Simulation summary

Crystal	Space group	Case	measured	Functional	Computed E_g [eV]
Cl3Co	C2/m, monoclinic	free-standing 2D crystal, 2-layer-thick film	-	HLE17	1.64
NaCl-type NTh (001) surface	-	10.2 Å thin film	-	HISS	0.00
α-F3Ga	-	-	band gap = 9.6 eV (rhombohedral)	DFT-HSE06	7.51
Nb3Rh7 (100) surface	C2/m, monoclinic	6.9 Å thin film	-	HSE12s	0.00
Hf2NTi	Immm, orthorhombic	-	-	PBEsol+DMFT	0.00
Ti4TaCo3	P4/mmm	-	-	DFT-HSE06	0.00
AsMo2S2	P2_1/m, monoclinic	-	-	HISS	0.00
Ag8Au3	-	(100)-oriented film, approximately 9 Å thick, {510} in cubic notation	-	DFT-PBEsol	0.00
ordered ScSe0.8S0.2	I4/m, tetragonal	-	-	r²SCAN+SOC	0.00
Pd2SiY (10-10) surface	P6_3/mmc, hexagonal	3.7 Å thin film	-	DFT-r2SCAN	0.00
Ba6N2P (010) surface	C2/m, monoclinic	4.1 Å thin film	-	DFT-r2SCAN	0.00
As2Ge2Mg2PSb	C2, monoclinic	-	-	PBEsol+SOC	0.62
Co5Mn (110) surface	P4/mmm, tetragonal	5.2 Å thin film	-	HSE03	0.00
RhZnSb	F-43m	(110) surface, 12.8 Å film	-	DFT (LDA)	0.00
Cu2Sn2As3Sb	C2	-	-	DFT-HSE06	0.00
AgLiMoO4 (100) surface	I-4, tetragonal	10.1 Å thin film	-	HSEsol	4.35
RhPt2Al4	R-3m	(0001) surface, 13.7 Å film	-	HSE12s	0.00
Al2As2KORb	P-1, triclinic	-	-	mBJ	2.72
Ni2RhV	P4/mmm, tetragonal	-	-	r²SCAN+rVV10	0.00
Mo3Nb2 (10-11) surface	R-3m, rhombohedral	11.2 Å thin film	-	r²SCAN+rVV10	0.00
Al6CoGa2 (001) surface	Immm, orthorhombic	6.2 Å thin film	-	DFT-HSE06	0.00
BiPt2Sn (11-20) surface	P-6m2, hexagonal	6.4 Å thin film	-	optB86b-vdW	0.00
BaNiCu2	R3m	-	-	DFT-HSE06	0.00
C2MoTaV	R3m, rhombohedral	-	-	DFT-HSE06	0.00
VW3 (110) surface	Fm-3m, cubic	6.6 Å thin film	-	DFT-r2SCAN	0.00
Mo	-	(001) film, about 8 Å thick, with Nb for the outermost Mo	-	DFT-HSE06	0.00
CuMg4Pd3	C2/m, monoclinic	-	-	HSE12	0.00
Ir2Sn3 (010) surface	C2/c, monoclinic	12.0 Å thin film	-	DFT-r2SCAN	0.00
Te2W	P-6m2, hexagonal	-	Te2W (Pmn21): band gap = 0.07 eV (nanostructure, 1 layer, micro-focus laser ARPES at 30-40 K)	HISS+SOC	0.95
Cu2SbTe3	Cc, monoclinic	-	-	DFT-PBEsol	0.00
Ta6Al7	R-3m	-	-	HISS	0.00
Ga6HfTi5 (001) surface	Immm, orthorhombic	6.0 Å thin film	-	DFT-HSE06	0.00